At the DFT-r2SCAN level, In₂MgSe₄ (R3̄m, #166) shows a r2SCAN electronic dielectric constant of 6.33.

At the DFT-r2SCAN level, Al₄Fe₅ (I4/mmm, #139) (remark: the magnetic order is undecided) shows a maximum atomic magnetic moment μ_max of 2.70 μ_B, a volume magnetization μ_0M of 0.00 T, an abs(P(E_F)) of 0.0 % and a min(E_non-FM) − E_FM of -0.8 meV per magnetic atom.

According to DFT-PBE, Fe7BC2 (Cmc21) has an enthalpy of formation of -0.04 eV/atom.

At the r2SCAN+U level, CoBO3 (P63/m) shows a magnetization M of 0.00 μB per atom.

According to HSEsol, K2AuInSb2 (Pmm2) has a calculated bandgap energy of 0.00 eV.

According to DFT-r2SCAN, B₄CaRe (Cmmm, #65) has a ρ of 7.23 g cm⁻³, a cohesive energy per atom of 6.17 eV/atom and a DOS at the Fermi level of 0.12 per eV per atom.

At the DFT-r2SCAN level, BSe₃Tl₃ (P2₁/m, #11) shows a ρ of 7.13 g cm⁻³, an energy above the convex hull of competing phases of -12 meV per atom and a cohesive energy per atom of 3.26 eV/atom.

According to DFT-PBE, BaMgS₄Sn (I4̄, #82) has a mean atomic volume of 28.8 Å^3/atom.

At the r2SCAN+rVV10 level, RbPbBr3 (Cmcm) shows an enthalpy of formation of -1.45 eV/atom.

According to DFT-r2SCAN, CCa₂N₄ (C2/m, #12) has an enthalpy of formation of -0.84 eV/atom.

According to DFT-PBE, GaO₄P (C222₁, #20) has a mean atomic volume of 15.0 Å^3/atom. When it is measured, the volume is 13.89 Å³/atom (diffraction).

According to DFT-r2SCAN, LaSb₂Zn₂ (P3̄m1, #164) (spin-restricted) has a mean atomic volume of 26.4 Å^3/atom.

According to DFT-HSE06, C₂LaO₆Y (Fmm2, #42) has a calculated bandgap energy of 4.89 eV.

At the PBE+U level, F₃Mn (C2/m, #12) shows a maximum atomic magnetic moment μ_max of 3.17 μ_B, a volume magnetization μ_0M of 0.00 T and a min(E_non-FM) − E_FM of -12 meV per magnetic atom. Measurements on F3Mn (monoclinic, C2/c) find an ordered moment of 4 μB (for Mn, neutron diffraction).

At the r2SCAN+D4 level, Cl₆O₈S₅ (C2, #5) shows a mean atomic volume of 20.5 Å^3/atom.

At the r2SCAN+U level, As₂Cs₂Mn₂O₉ (R3̄m, #166) shows a ρ of 4.34 g cm⁻³.

At the DFT-PBE level, Cu2MnF6 (P-3m1) shows a maximum atomic magnetic moment μ_max of 2.84 μ_B, a volume magnetization μ_0M of 0.18 T and a min(E_non-FM) − E_FM of 0.0 meV per magnetic atom.

According to r2SCAN linear response, mean field, LaO₃W (R3̄c, #167) has a T_N^MFA (linear response) of 1081 K.

According to DFT-r2SCAN, BaF₂ (P6̄2m, #189) has a magnetization M of 0.00 μB per atom.

At the DFT-PBE level, FeKO₂ (Pna2₁, #33) shows a magnetization M of 0.00 μB per atom.

At the DFT-r2SCAN level, U2MoOsC4 (Pmn21) shows an enthalpy of formation of -0.22 eV/atom.

According to DFT-PBE, Al₄Nd₃Pt₄ (Immm, #71) has a ρ of 9.88 g cm⁻³ and a DOS at the Fermi level of 0.50 per eV per atom.

According to DFT-r2SCAN, InPPt₅ (P4/mmm, #123) has a mean atomic volume of 15.8 Å^3/atom.

According to PBEsol+DMFT at 600 K with a fixed double counting, paramagnetic, AsVZr (Pnma, #62) (double counting: fixed, kelvin: 600) has an energy gap from paramagnetic DMFT of 0.0 eV, a ratio of the DMFT effective mass to the band mass of 1.2, a DMFT Sommerfeld coefficient C_el/T per formula unit of 5.2 mJ/(mol K²), a maximum persistent local magnetic moment along one axis in the paramagnetic state (DMFT) of 0.2 μ_B and a largest unscreened (instantaneous) local moment along one axis within DMFT of 1.87 μ_B.

According to r2SCAN+U, F₆KMo (Immm, #71) has a mean atomic volume of 23.3 Å^3/atom.

At the r2SCAN+rVV10 level, AgCl₅Ga (P1̄, #2) shows a mean atomic volume of 28.4 Å^3/atom.

According to r2SCAN with independent particles and HSE06's gap, where absorption reaches 1 per μm, CaH₄Rb₂ (I4/mmm, #139) (gap: HSE06, wavelength: 589, thickness: 500) has an absorption onset (α = 1 μm⁻¹) of 4.43 eV.

According to r2SCAN+U, GaLiO₂ (Cmc2₁, #36) has a ρ of 5.01 g cm⁻³. In the lab, GaLiO2 (orthorhombic, class 2mm, Pna21) shows a density of 4.19 g/cm³.

According to DFT-r2SCAN, HfN₄Nb₂Zn (Pnnm, #58) has a ρ of 9.42 g cm⁻³ and a cohesive energy per atom of 6.24 eV/atom.

According to DFT-r2SCAN, MgO₆Sr₂W (R3̄, #148) has an enthalpy of formation of -3.02 eV/atom.

At the DFT-r2SCAN level, Mn₂Ni₃Sb₃Ti (Imm2, #44) shows a magnetization M of 1.00 μB per atom.

According to DFT-r2SCAN, Al₂C₂TiV₃ (P3m1, #156) has a ρ of 4.72 g cm⁻³, an energy above the convex hull of competing phases of 5 meV per atom, a cohesive energy per atom of 5.77 eV/atom and a DOS at the Fermi level of 0.52 per eV per atom.